First-principles data

tetragonal Mo1 V5 (#123) | PET-MAD-S 1.6 (machine-learned potential) | atomic volume 13.9 Å³ per atom
orthorhombic Ag2 Au1 Ni5 (#42) | r²SCAN (remark: doubtful) | atomic volume 13.2 Å³ per atom
orthorhombic Ga1 Mg2 Si1 (#38) | PET-OMat-S (machine-learned potential) | atomic volume 19.5 Å³ per atom
rhombohedral Ca1 Mg1 O2 (#160), 4 GPa | r²SCAN | atomic volume 14.2 Å³ per atom
ZrRuZn (P-62m) | SCAN+rVV10 | atomic volume 16.3 Å³ per atom
cubic BaSnO3 | HSE06 | atomic volume 14.0 Å³ per atom; vs measured: volume 13.87 Å³/atom (diffraction)
cubic As1 Ba1 K1 (#216) | GGA-PBEsol | atomic volume 38.2 Å³ per atom
cubic O1 Sn1 (#198) | r²SCAN | atomic volume 18.2 Å³ per atom; vs measured: O1 Sn1 (P4/nmm): volume 17.48 Å³/atom (diffraction)
Si2GeSn (R3m) | r2SCAN-L | atomic volume 24.1 Å³ per atom
orthorhombic Cu2 Hg1 Se2 Si1 Te2 (#42) | r²SCAN | atomic volume 25.3 Å³ per atom
tetragonal Cr1 Mo2 V2 (#107) | BEEF-vdW | atomic volume 14.0 Å³ per atom
BaCaZnMg (F-43m) | r²SCAN | atomic volume 32.7 Å³ per atom